Simulation summary

Experimentally, unstrained CaO (Fm-3m) has a volume of 13.91 Å³/atom (diffraction). According to DFT-PBEsol, rocksalt calcium oxide (-3% biaxial strain in the (111) plane) has a mean atomic volume of 13 Å^3/atom.
At the DFT-PBEsol level, Cu3Au-type Ir3Zr shows a lowest zone-center optical phonon frequency (negative if imaginary) of 142.5 cm⁻¹.
According to DFT-HSE06, B4N2PAs [#160] has a formation energy per atom of -0.1 eV atom⁻¹.
According to DFT-r2SCAN, Y4GaInN6 [#8] has a mean atomic volume of 16 Å^3/atom.
At the PBEsol+DMFT level, Mn2BaSb2 [#139] (+2% uniaxial strain along [100]) (remark: not the ground state) shows a maximum PM-phase persistent d-shell moment of 3.551 μ_B and a largest instantaneous d-shell magnetic moment of 3.680 μ_B.
At the DFT-PBEsol level, Zn2Ir3La [#191] shows an in-plane ρλ product of 15.84 10⁻¹⁶ Ω m², a c-axis resistivity scaling figure of merit (ρ0λ) of 7.344 10⁻¹⁶ Ω m², a polycrystalline Poisson's ratio ν (Hill average) of 0.318, a polycrystalline longitudinal elastic wave velocity vl of 4.561 km/s, a transverse sound velocity vt of the polycrystalline aggregate of 2.358 km/s and a Debye temperature from elastic constants of 305.1 K.
At the DFT-PBEsol level, ZnHgMgS3 [#8] shows a transverse sound velocity vt of the polycrystalline aggregate of 2.089 km/s and a Debye temperature from elastic constants of 248.9 K.
According to DFT (LDA), AlCs2H5 [#123] has a mean atomic volume of 18 Å^3/atom.
At the DFT-r2SCAN level, AuCs3I2 [#139] (remark: without LO-TO splitting) shows a highest optical phonon frequency at Γ of 71 cm⁻¹.
According to DFT-r2SCAN, Pb5STe4 [#12] (remark: without LO-TO splitting) has a highest optical phonon frequency at Γ of 155 cm⁻¹.
According to DFT-HSE06, RbKNaBi [F-43m] has a formation energy per atom of -0.4 eV atom⁻¹.
At the DFT-r2SCAN level, La4O4TeS [Cmmm] shows a direction-averaged hole mass mh (harmonic mean) of 0.706 m0, a frequency of the highest optical mode at Γ in the computed cell of 537.9 cm⁻¹ and an energy relative to the composition-weighted average of La2O2Te and La2O2S in their I4/mmm forms of 19.93 meV per atom.
At the r2SCAN+D3(BJ) level, Mg2SeI2 [#164] shows an electron effective mass m* of 0.38 m0.
At the PET-OMAD-S (machine-learned potential) level, Hf3CN2 [#164] (remark: without LO-TO splitting) shows a highest optical phonon frequency at Γ of 629 cm⁻¹.
At the DFT-HSE06 level, AuSrBa [#10] shows a calculated energy gap of 0.0 eV.
According to DFT-r2SCAN, Fe3Pt [#166] (remark: without LO-TO splitting) has a highest optical phonon frequency at Γ of 275 cm⁻¹.
At the PET-OMAD-S+D3(BJ) (machine-learned potential) level, ZrPt3S3Se5 [Pm] (remark: doubtful: it relaxed to a cell whose proportions differ from the given one's by over 8%; without LO-TO splitting) shows a highest optical phonon frequency at Γ of 377 cm⁻¹.
At the DFT-HSE06 level, ZnIn [P63/mmc] shows a DOS near EF (about ±0.2 eV) of 0.286 states/eV per atom and an average vF of 13.34 10⁵ m/s.
At the DFT-PBEsol level, tungsten dioxide (WO2) [#225] (+0.5% biaxial strain in the (001) plane) shows an in-plane ρλ product of 5.937 10⁻¹⁶ Ω m², a c-axis resistivity scaling figure of merit (ρ0λ) of 5.376 10⁻¹⁶ Ω m², a ΔE vs. the undeformed cell of 0.148 meV per atom and an average in-plane stress (tensile positive) of 0.654 GPa.
At the DFT-r2SCAN level, NbZn2 [P6/mmm] shows a phonon contribution to the basal-plane electrical resistivity at 300 K of 65.22 μΩ cm, a phonon-limited electrical resistivity ρc at 300 K of 17.07 μΩ cm, an electron-phonon coupling constant λ of 0.271 and an electronic mean free path ℓ at 300 K of 8.419 nm.
According to PET-OMAD-S (machine-learned potential), Zn2BeSTe2 [#186] has a lowest zone-center optical phonon frequency (negative if imaginary) of 29.59 cm⁻¹.
According to HSE06+D3, α-As2Te3 [C2/m] (+2% biaxial strain in the (001) plane, other dimensions held) has a lowest zone-center optical phonon frequency (negative if imaginary) of 35.61 cm⁻¹.
In the lab, AlNbO4 (C2/m) shows a static permittivity of 12 (ceramic, at microwave frequency). At the DFT-r2SCAN level, aluminum niobate (AlNbO4) [#119] (started as I-4m2) shows a static k value of 22.
According to DFT-HSE06, Ti2HfN2 [#71] (at 5 GPa) (remark: without LO-TO splitting) has a highest optical phonon frequency at Γ of 652 cm⁻¹.
According to DFT-PBEsol, MgSr3N [#221] has an unscreened plasma energy averaged over polarisation directions of 3.043 eV, a directionally averaged resistivity–mean free path product of 20.85 10⁻¹⁶ Ω m², a polycrystalline Poisson's ratio ν (Hill average) of 0.230, a polycrystalline longitudinal elastic wave velocity vl of 4.454 km/s, a transverse sound velocity vt of the polycrystalline aggregate of 2.639 km/s and a Debye temperature from elastic constants of 281.1 K.
According to SCAN, SbRh3 [#221] (+2.4% biaxial strain in the (001) plane) has a mean atomic volume of 15 Å^3/atom.
According to DFT-HSE06, CdTi4C2P [#187] (remark: without LO-TO splitting) has a highest optical phonon frequency at Γ of 618 cm⁻¹.
At the r2SCAN+D3(BJ) level, TiHf3O8 [#12] (-1.6% biaxial strain in the (001) plane) (remark: without LO-TO splitting) shows a highest optical phonon frequency at Γ of 822 cm⁻¹.
According to DFT-PBEsol, SnSrS3 [#62] has a lowest zone-center optical phonon frequency (negative if imaginary) of 44.63 cm⁻¹.
At the DFT-PBEsol level, 2H-germanium carbide shows a transverse sound velocity vt of the polycrystalline aggregate of 5.103 km/s and a Debye temperature from elastic constants of 733.4 K.
According to r2SCAN+D3(BJ), PtSnZrS6 [#8] has an electron effective mass m* of 1.02 m0.
According to DFT (LDA), Be6TeO5 [#157] has a frequency of the highest optical mode at Γ in the computed cell of 827.5 cm⁻¹.